Computed values

Formula & Symmetry & Case & Method & Remark & Result & measured \\
\hline
GePbC₂ & P3m1, no. 156 & - & r²SCAN+rVV10 & - & lattice constant a 3.287 angstrom; unit cell dimension c 26.03 angstrom; ρ 8.288 g/cm3; mean nearest-neighbour (NN) spacing 2.004 angstrom & - \\
WCo3 & P4/mmm & - & MACE-MPA-0 (machine-learned potential) & - & volume 12.1 Å3/atom & WCo3 (P63/mmc): volume = 11.69 Å³/atom (diffraction) \\
NbGe & Immm, no. 71 & [100] axis strained uniaxially by -0.75% & PET-MAD-S 1.6 (machine-learned potential) & - & strain-induced change in total energy 0.251 meV per atom; tension-positive uniaxial stress -0.600 GPa & - \\
AgIn₃N₂Se₂ & P4̄m2, no. 115 & - & MACE-MPA-0 (machine-learned potential) & without LO-TO splitting & ω_max(Γ) 469 1/cm & - \\
Rb₃AgH₄ & Imm2, no. 44 & - & HLE16 & - & ⟨ε_∞⟩ 2.866; static refractive index n(0) averaged over directions 1.693 & - \\
SiGe₄C₃ & I4̄2m, no. 121 & - & r²SCAN & - & calculated minimum direct band gap 0.582 eV & - \\
RhCo₃C & Pm3̄m, no. 221 & - & GGA-PBEsol & - & ΔH_f 0.21 eV/atom & - \\
LaFe₂Ga & P6₃/mmc, no. 194 & - & DFT-LDA & doubtful & spin-orbit-induced magnetic anisotropy energy (positive for an easy axis) 0.019 meV per atom; E_MCA/V (easy axis positive) 0.172 MJ/m³; M_orb for the most magnetic atomic species 0.015 μB & - \\
KInI₃ & R3, no. 146 & - & r²SCAN+D3(BJ) & doubtful: it includes the strain energy of another functional's geometry & ΔH_f -1.23 eV/atom & - \\
BaZnGa₂Ge & C2, no. 5 & - & GGA-PBEsol & - & calculated energy gap 0.00 eV & - \\
InB₂P₂Sb & P3m1, no. 156 & - & r²SCAN & - & ρ 4.841 g/cm3; mean nearest-neighbour (NN) spacing 2.170 angstrom; lattice constant a 3.691 angstrom; unit cell dimension c 9.308 angstrom; ⟨d_NN⟩ (In site, 4-fold coordination) 2.461 angstrom & - \\
Pt₃AuSn₈ & R3̄, no. 148 & at 4.5 GPa & GGA-PBEsol & - & volume 22.4 Å3/atom & - \\
double perovskite Sr₂CrSbO₆ & C2/m, no. 12 & up-up-down magnetic order & AM05+U & - & calculated energy gap 1.89 eV & - \\
CeSF & P4/nmm & +0.75% biaxial strain in the (001) plane & GGA-PBEsol & doubtful & D(E) averaged from about 0.2 eV below to about 0.2 eV above E_F 2.407 states/eV per atom & - \\
ordered SnSe₀.₅Te₀.₅ & - & nanosheet, in-plane ε_xx = ε_yy = -1.2% & HSE & - & calculated minimum direct band gap 0.774 eV; strain-induced change in total energy 2.604 meV per atom; avg. in-plane σ_2D (tension > 0) -1.430 N/m & - \\
La₂V₂B₃ & C2/m, no. 12 & lattice parameters set to La₂V₂C₃ values & rMS-RPBEl & - & D(E) averaged from about 0.2 eV below to about 0.2 eV above E_F 0.625 states/eV per atom & - \\